Within DFT (r2SCAN), Zr2Pt7Au (0 0 1) (space group C2/m, No. 12) is found to have a surface energy of 1.17 J m-2.
The (111) surface of AlTiO3 (space group P-1) was studied in DFT (r2SCAN), where its surface energy equals 1.32 J m-2.
phosphorus trioxide (P4O6) (space group Cmcm, No. 63) was studied in DFT (r2SCAN), where its volume per atom equals 18.0 Å3/atom. As measured, P4O6 (P21/m) has a volume of 16.60 Å³/atom (diffraction).
Within DFT (r2SCAN), Y3IrC (space group Cmcm, No. 63) is found to have an enthalpy of formation of -0.56 eV per atom.
LaAlSi2S6 (space group R3) was studied in r2SCAN+U ΔSCF, scaled to measurement, where its estimated position of the lowest-energy 4f–5d absorption of trivalent cerium equals 2.47 eV.
Within derived from HSE06, and from the study of self-trapping (r2SCAN+rVV10, with the carrier's self-interaction removed), with any spin-orbit correction, KNa(HNO3)4(NO3)2 (space group P1, No. 1) is found to have a theoretical bandgap with any SOC correction, minus the depth of the hole polaron level of 2.03 eV.
TiWC2 (space group I4_1/amd, No. 141) was studied in DFT (r2SCAN), where its enthalpy of formation equals -0.50 eV per atom.
Ca15Mg6Sb4As2S12 (space group C2/m, No. 12) was studied in r2SCAN+rVV10, where its shear modulus μ equals 31 GPa and its Young's modulus E equals 77 GPa.
Cd2GaAlAs2S2 (1 0 0) (space group P2_1, No. 4) was studied in DFT (r2SCAN), where its E_vac − E_VBM equals 5.39 eV.
LuSc2WRu4 (space group Fd-3m) was studied in DFT (r2SCAN), where its shear modulus μ equals 92 GPa and its Young's modulus E equals 236 GPa.
Within HSE06, as a correction to r2SCAN+U+rVV10, the (0 0 1) facet of nickel metavanadate (NiV2O6) (space group C2/m, No. 12) is found to have an ionisation energy calculated with HSE06 of 7.74 eV and an electron affinity χ of the lowest-energy surface calculated with HSE06 of 4.20 eV.
Within DFT (r2SCAN), tin dioxide (SnO2) (space group Pbcn, No. 60) is found to have a compression modulus of 196 GPa. When SnO2 (P42/mnm) is measured, the bulk modulus is 212.3 GPa (adiabatic).
Within DFT (r2SCAN), AgInGeSe2S2 (space group C2, No. 5) is found to have a volumetric mass density of 4.65 g/cm3, a decomposition energy (negative if stable) of 7 meV per atom and a cohesion energy of 3.35 eV per atom.
Mg11CdZn12O24 (space group Pm) was studied in G0W0@r2SCAN, where its theoretical G0W0 band gap equals 4.39 eV.
Within r2SCAN+rVV10, Ge9Se16F4 (1 0 0) (space group I-4, No. 82) is found to have a semi-local DFT electron affinity (EA) of 4.36 eV and a semi-local DFT ionization potential (IP) of 6.35 eV.
lanthanum yttrium oxide (LaYO3) (space group R-3, No. 148) (site: La1) was studied in PBEsol, at the ground state's structure, where its estimated EC − E_5d(Ce³⁺) equals 0.56 eV.
Pd6Si2As (11-21) (space group P-62m, No. 189) was studied in DFT (r2SCAN) (remark: on the PdAs side of (11−21), next to Pd), where its dissociation barrier of adsorbed H2S (r2SCAN) equals 0.28 eV and its E_ads(dissociated H2S, adjacent fragments, r2SCAN) equals -1.16 eV.
Within DFT (r2SCAN), ThB4O8 (0 0 1) (space group Pnma, No. 62) is found to have a surface energy of 0.98 J m-2.
Within DFT (r2SCAN), HgZn2Be3Te6 (space group Pmc21) is found to have an enthalpy of formation of -0.42 eV per atom.
Ba4RuO5 (space group Immm, No. 71) was studied in DFT (r2SCAN), where its volumetric mass density equals 6.37 g/cm3 and its cohesion energy equals 5.28 eV per atom.
The (100) surface of B14As3P11 (space group P-4m2) was studied in r2SCAN+rVV10, where its surface energy equals 2.16 J m-2.
Within DFT (r2SCAN), Ga8Ti7OsO28 (space group P1) is found to have a volume per atom of 12.5 Å3/atom.
Within DFT (r2SCAN), La2BiO2 (1 0 2) (space group Cmme, No. 67) is found to have a surface energy of 0.74 J m-2.
ThNiIrGa2 (space group P4/nmm, No. 129) was studied in DFT (r2SCAN), where its shear modulus μ equals 52.5 GPa and its Young's modulus E equals 141 GPa.
Within DFT (r2SCAN), the (0001) facet of dizirconium carbide (Zr2C) (space group P-3m1, No. 164) is found to have a surface energy of 1.35 J m-2.
Within r2SCANh, Tl4Sr8Nb11MoO39N (space group P1, No. 1) is found to have a theoretical band gap with SOC of 1.97 eV, a volumetric mass density of 5.81 g/cm3 and a decomposition energy (negative if stable) of 42 meV per atom.
Within DFT (r2SCAN), alpha-dicobalt silicide is found to have a volume per atom of 10.4 Å3/atom. In experiments on it, the volume is 10.89 Å³/atom (diffraction).
γ′-vanadium pentoxide (metal: Li, start: crystal) was studied in r2SCAN+U (remark: the crystal is unstable), where its onset voltage of reduction relative to lithium equals 3.74 V.
Be7P3ON9 (space group Pmm2, No. 25) was studied in r2SCAN+rVV10, where its volume per atom equals 7.7 Å3/atom.
Within DFT (r2SCAN), BaSrGe3 (0 1 0) (space group Cmcm, No. 63) (remark: on (010), next to Ba, Ge and Sr) is found to have an E_ads(dissociated H2, adjacent fragments, r2SCAN) of 0.12 eV.
orthorhombic lithium magnesium nitride was studied in hybrid DFT (HSE06), where its theoretical band gap equals 3.45 eV. As measured, LiMgN (alloy, Fm-3m) has a band gap of 3.2 eV (photoacoustic spectroscopy).
Within DFT (r2SCAN), the (10-1) surface of Ca5MgMn11BeP12 (space group P1) (remark: may be polar) is found to have a surface energy of 1.19 J m-2.